DFT results

With HSE06 hybrid DFT, we obtain for GaBiO₃ in P4mm a calculated least direct gap of 3.81 eV.

Calculations on CsAsH₂ in Amm2 with r2SCAN+rVV10 yield an energy of formation of -0.35 eV/atom.

With r2SCAN meta-GGA, we obtain for Pb₂Ag₄Ca₃ in P6̄m2 a volume of 24.9 Å³/atom.

Experiment gives ZnS (F-43m) a linear thermal expansion coefficient of 7 10⁻⁶/K (m-ZnS grade). With GGA-PBEsol, we obtain for zinc-blende ZnS in F-43m a mean linear thermal expansion at 300 K in the full quasi-harmonic approximation by PBEsol of 7.1 10⁻⁶/K and a share of the other modes' expansion at 300 K that stiffening modes cancel, by PBEsol of 14 %.

Calculations on Cs₂Te₅ in C2/m with r2SCAN+rVV10 yield an energy of formation of -0.69 eV/atom.

With r2SCAN meta-GGA, we obtain for Cd₂AgPd in Fm3̄m a density of 10.27 g/cm³, an energy above competing phases of 2 meV/atom, a cohesive energy of 2.54 eV/atom and a states at Fermi level of 0.29 per eV per atom.

With TASK, we obtain for CrZnO₄ in Cmcm a calculated excess of the least direct gap over the band gap in TASK of 0.00 eV.

Calculations on MgZnCl4 in I-4 with rev-vdW-DF2 yield an energy of formation of -1.62 eV/atom.

Calculations on BeLi₂BrCl₃ in R3̄ (temperature: 300) with Boltzmann equation in PET-MAD, on a structure that the potential relaxed and DFT didn't yield a mean lattice thermal conductivity at 300 K by the Boltzmann equation in a learned potential of 0.47 W/(m K), a lattice thermal conductivity in its best direction at 300 K by the Boltzmann equation in a learned potential of 0.50 W/(m K), a lattice thermal conductivity in its worst direction at 300 K by the Boltzmann equation in a learned potential of 0.45 W/(m K), a ratio of the best direction's lattice thermal conductivity to the worst's at 300 K by the Boltzmann equation in a learned potential of 1.10, a mean lattice thermal conductivity with one isotope of each element at 300 K by the Boltzmann equation in a learned potential of 0.47 W/(m K) and a mean width of the phonons, as a share of their frequency, at 300 K by the Boltzmann equation in a learned potential of 7.1 %.

With HSE06 hybrid DFT, we obtain for MoVLiO₆ in R3 a calculated band gap of 3.80 eV.

Calculations on WNb₅ in P4/mmm with PBEsol with the coupling to phonons yield a Sommerfeld coefficient γ of 32.50 mJ/(mol K²).

Calculations on Sc2CuGa in Fm-3m with r2SCAN meta-GGA yield an energy of formation of -0.50 eV/atom.

Calculations on SrPdAg4 in P-6m2 with phonons alone in r2SCAN, at 300 K yield a mean free path of electrons at 300 K in r2SCAN of 22.7 nm.

With HSE06+D3, we obtain for ScCu₂YTe₄ in P3m1 an energy of formation of -1.00 eV/atom.

With r2SCAN, of the electrons alone, at long wavelengths, we obtain for SrMgF4 in Cmcm a refractive index of 1.444 and a birefringence of 0.026.

With r2SCAN meta-GGA, we obtain for InZnBaP₂ in R3̄m an energy of formation of -0.78 eV/atom.

Calculations on Cs2BiCl3F2 in Cmcm with r2SCAN+rVV10 (remark: without LO-TO splitting) yield a top optical phonon of 389 cm-1.

With r2SCAN meta-GGA, we obtain for BeAs₂ in I4₁/amd a volume of 18.8 Å³/atom.

Experimentally, ThSe (Fm-3m) has a volume of 25.19 Å³/atom (diffraction). With r2SCAN meta-GGA, we obtain for ThSe in P-6m2 a volume of 27.2 Å³/atom.

Calculations on Rh₃CaB₂ in P6/mmm with anisotropic Eliashberg theory in r2SCAN yield a superconducting temperature by anisotropic Eliashberg theory in r2SCAN of 0.0 K.

Calculations on Cd₄KP₃ in R3̄m (temperature: 300) with PET-OMAD, anharmonic (SCPH), static frequency at 300 K (on a structure that the potential relaxed and DFT didn't) yield a static frequency of the lowest optical mode at Γ at 300 K by SCPH in a learned potential of 39 cm⁻¹.

Calculations on BiPbAu in P4/nmm with r2SCAN meta-GGA yield a phonon-limited resistivity at 300 K of 22.3 μΩ cm.

Calculations on K₂SbO₆P in Pnma with HSE06 hybrid DFT yield a calculated least direct gap of 4.70 eV.

Calculations on Y₂CBr₂ in P3̄m1 with optB86b-vdW yield a net moment of 0.00 μB/atom.

With GGA-PBEsol, we obtain for AlLiF₄ in P2₁/c a net moment of 0.00 μB/atom.

With r2SCAN meta-GGA, we obtain for CsNb₃O₁₂SeTe in P6₃ a static permittivity of 22.2.

With DD-r2SCANH with spin-orbit coupling, we obtain for Cs2(HF2)Br in C2/m an excess of the least direct gap over the band gap by DD-r2SCANH of 0.00 eV.

Calculations on 1T-Nb₂CS₂ with r2SCAN meta-GGA yield a root-mean-square Fermi velocity of 5.82 10⁵ m/s and a mean plasma frequency within the layers in r2SCAN of 4.70 eV.

Calculations on Si₉Sb in I4̄m2 with r2SCAN+rVV10 yield a calculated band gap of 0.00 eV.

Calculations on SnHf₃C in Pm3̄m with GGA-PBEsol yield a calculated band gap of 0.00 eV.

Calculations on cubic perovskite CdTlF₃ with r2SCAN meta-GGA yield a volume of 17.1 Å³/atom.

Calculations on AuI in P4₂/ncm with r2SCAN+D4 yield a holes' least distance to the next band, among the states near their edge of 0.00 eV, a hole mass in the lightest direction of 0.43 mₑ, a hole mass in the heaviest direction of 3.98 mₑ, a holes' distance to the next band at their edge of 0.00 eV and a mean electron mass within the layers of 0.57 mₑ.